DFT results

With DFT-LDA, we obtain for TiPt₄Cu (F4̄3m, no. 216) a density of states N(E) averaged over approximately EF ± 0.2 eV of 0.558 states/eV per atom.

With vdW-DF2, we obtain for Ga₂InPAs₂ (P3m1, no. 156) (+1.5% biaxial strain parallel to (0001)) a theoretical VBM–CBM gap of 0.00 eV.

Calculations on CoPt₂ (Immm, no. 71) (FM configuration) with DFT (r2SCAN) yield a density of states N(E) averaged over approximately EF ± 0.4 eV of 0.773 states/eV per atom, a spin polarization near EF of -33.91 % and a largest on-site spin moment of 2.178 Bohr magnetons.

Calculations on CdGa₄Sb₄Se (R3m, no. 160) (+1.6% biaxial strain parallel to (0001)) with DFT (PBEsol) yield a cell volume per atom of 29.2 Å^3/atom.

Calculations on magnetite (Fe3O4) (Fd-3m) (+1% uniaxial strain along [110]) with DFT (r2SCAN) yield a magnetic moment per atom of 0.57 μB/atom. As measured, unstrained Fe3O4 (Fd-3m) has a saturation moment per atom of 0.586 μB (approximate).

Calculations on Nb₂CSb MAX phase with SCAN yield a density of states N(E) averaged over approximately EF ± 0.2 eV of 0.512 states/eV per atom.

With DFT-LDA, we obtain for VTaMnGe (F4̄3m, no. 216) a cell volume per atom of 13.4 Å^3/atom.

With DFT (PBEsol), we obtain for Co₂AlSi (Fm3̄m, no. 225) (spin polarisation off) a cell volume per atom of 10.7 Å^3/atom.

With MACE-MPA-0 (machine-learned potential), we obtain for Pu₂O₂S (P3̄m1, no. 164) a cell volume per atom of 17.3 Å^3/atom. When it is measured, the volume is 18.13 Å³/atom (diffraction).

Calculations on MoBr₃ (Pm3̄m, no. 221) with DFT (PBEsol) (remark: not the ground state) yield a spin polarization near EF of 78.16 %.

With mBJ, we obtain for YGaO3 (R3c) a theoretical VBM–CBM gap of 5.79 eV.

With PBEsol+DMFT, we obtain for Nb₂Mn (P3̄m1, no. 164) a theoretical VBM–CBM gap of 0.00 eV.